Calculated properties

According to r2SCAN+D3(BJ), Hf2GeS4Se2 [Cm] (-1% uniaxial strain along [010]) has an atomic volume of 23.2 A^3/atom. At the r2SCAN level, PbCaS$_2$ [R$\bar{3}$m] shows a mean electronic dielectric constant ε$_∞$ of 6.771, a static refractive index n(0) averaged over directions of 2.602 and an optical birefringence (extraordinary minus ordinary) of -0.061. According to r2SCAN, PbWO5 [Cm] has a ρ of 7.367 g/cm^3, a mean NN distance of 1.917 Å, a unit-cell parameter a of 14.36 Å, a unit cell dimension b of 3.790 Å, a c-axis lattice parameter of 3.903 Å and a conventional unit cell angle β of 90.54 deg. According to r2SCAN, Rb2BaPtO4 [I-4m2] has an average DOS within approximately ±0.2 eV of the Fermi level of 1.366 states/eV per atom. According to optPBE-vdW, SnSi$_3$ [P2/m] has a theoretical band gap of 0.00 eV. According to MACE-MPA-0+D3(BJ) (machine-learned potential), ruthenium tetraoxide [C2/c] (external pressure of 1.5 GPa) has an atomic volume of 14.7 A^3/atom. According to PBEsol, Al$_3$Ga$_5$Sb$_7$As [Pm] has a theoretical band gap of 0.35 eV. At the SevenNet-0 (machine-learned potential) level, BiNi$_6$V [P4/mmm] (biaxial ε$_∥$ = -2%, (001) plane) (remark: without LO-TO splitting) shows an ω$_{max}$(Γ) of 264 1/cm. At the MACE-MPA-0 (machine-learned potential) level, ZrHfB$_2$ [Amm2] shows an atomic volume of 13.1 A^3/atom. At the r2SCAN level, NbVAu2 [P4/mmm] (+1.5% biaxial strain in the (110) plane) shows an atomic volume of 16.5 A^3/atom. According to LDA, Ga$_2$S$_2$Te [Cc] (uniaxial [100] strain of +3%, laterally clamped) has a strain energy of 4.274 meV atom⁻¹ and a longitudinal stress in uniaxial tension (+) or compression (−) of 1.756 GPa. According to PBEsol+DMFT, Mo3S4Se2 [P3m1] has a largest screened d-shell local moment in the paramagnetic phase of 0.105 Bohr magnetons, a largest instantaneous d-shell magnetic moment of 1.778 Bohr magnetons and a quasiparticle mass enhancement of 1.103. Experiment gives unstrained SiC (4H, P63mc) a thermal conductivity of 345 W/(m K) (single crystal, along c, 300 K, semi-insulating). Experiment gives unstrained SiC (phase not stated) a thermal conductivity of 4.9 W/(cm K) (approximate). Experiment gives unstrained SiC (α, P63mc) a thermal conductivity of 490 W/(m K) (in the basal plane). At the PBEsol level, 2H-SiC [P63mc] (-1.5% biaxial strain in the (11-20) plane) shows a lowest zone-center optical phonon frequency (negative if imaginary) of 249.0 1/cm, a lattice thermal conductivity at 300 K, averaged over x, y and z of 593.0 W/m-K, a κ$_{ph}$(300 K) perpendicular to the c axis of 617.5 W/m-K, a κ$_{ph}$ ∥ c at 300 K of 543.8 W/m-K and an average lattice thermal conductivity of the isotopically pure crystal at 300 K of 678.7 W/m-K. According to PBEsol, WTiSi$_2$C$_4$ [P3m1] has a single-crystal elastic constant C33 of 389.6 GPa, a single-crystal elastic constant C44 of 39.50 GPa, a Poisson's ratio ν$_H$ in the Hill approximation of 0.342, an aggregate compressional wave velocity V$_P$ of 7.132 km/s, a polycrystalline transverse sound velocity of 3.496 km/s and a Debye temperature from elastic wave velocities of 517.9 K. At the PBEsol level, Al$_2$Ga$_2$BP$_5$ [R3m] (biaxial ε$_∥$ = +0.5%, (10$\bar{1}$0) plane) shows an atomic volume of 18.7 A^3/atom. According to r2SCAN, Y4Rh4PbSi3 [I4mm] has an E$_f$ of -0.93 eV per atom. According to SCAN+rVV10, GeSi$_5$ [P3m1] (-2.25% biaxial strain in (0001), no Poisson relaxation) has a strain energy of 17.01 meV atom⁻¹ and a half-trace of the in-plane stress tensor (compression negative) of -6.157 GPa. According to r2SCAN, IrCo$_3$Nb$_4$ [I4/mmm] (ε_[110] = -4.5%, uniaxial) has an average DOS within approximately ±0.2 eV of the Fermi level of 0.929 states/eV per atom, a strain energy of 7.333 meV atom⁻¹ and a longitudinal stress in uniaxial tension (+) or compression (−) of -3.261 GPa. At the HSE06 level, Sr$_4$BaN$_2$Te$_2$ [C2/m] shows an average electron effective mass of 0.24 m_e. At the PBEsol level, AlNaSe$_2$ [I$\bar{4}$2d] shows an average electron effective mass of 0.22 m_e. According to HISS, Cs2KInBr4 [P2/m] (at 4.5 GPa) has a theoretical band gap of 3.70 eV. According to r2SCAN, Zn$_3$Hg$_4$CdSe$_8$ [R3m] (remark: doubtful: the gap is so narrow that the bands may be crossed or inverted) has a theoretical band gap of 0.08 eV. According to PET-OMat-S (machine-learned potential), Fe$_2$Ba$_2$OS$_2$F$_2$ [I4/mmm] has a lowest zone-center optical phonon frequency (negative if imaginary) of 70.49 1/cm. At the LDA level, AgCLu2Ru [P4/mmm, no. 123] shows an average DOS within approximately ±0.2 eV of the Fermi level of 0.481 states/eV per atom. At the MS-PBEl level, GaRuSr$_2$ [R3m] (biaxial ε$_∥$ = +0.75%, (0001) plane) shows an average DOS within approximately ±0.2 eV of the Fermi level of 0.815 states/eV per atom, an average v$_F$ of 3.733 10⁵ m/s, a strain energy of 1.103 meV atom⁻¹ and a half-trace of the in-plane stress tensor (compression negative) of 0.727 GPa. Experiment gives unstrained InSb (zincblende, F-43m) a highest zone-centre phonon of 179.6 cm⁻¹ (300 K, polarized micro-Raman). According to r2SCAN, wurtzite indium monoantimonide (ε_[0001] = -0.75%, uniaxial) (remark: doubtful: differences from other cells or methods may come from unequal k-meshes, smearings or other settings; without LO-TO splitting) has an ω$_{max}$(Γ) of 176 1/cm. At the MACE-MPA-0 (machine-learned potential) level, MgBaAsBr [P4/nmm] shows an E$_f$ of -1.35 eV per atom. At the r2SCAN level, Sn$_2$ZrGeO$_8$ [I$\bar{4}$] shows an E$_f$ of -2.22 eV per atom. At the HLE17 level, Cd3Hg2S2Te3 [Imm2] shows an average electron effective mass of 0.09 m_e. At the optB88-vdW level, LaTaNbCu2 [I-4m2] shows an atomic volume of 19.7 A^3/atom. At the rev-vdW-DF2 level, Ta7Mo [Cmmm] (-0.8% biaxial strain in the (010) plane) shows an average DOS within approximately ±0.2 eV of the Fermi level of 1.187 states/eV per atom. At the WC level, Mo$_5$Ta [P2/m] (ε_[100] = -2%, uniaxial) shows an average DOS within approximately ±0.2 eV of the Fermi level of 0.508 states/eV per atom, a strain energy of 6.145 meV atom⁻¹ and a longitudinal stress in uniaxial tension (+) or compression (−) of -6.240 GPa.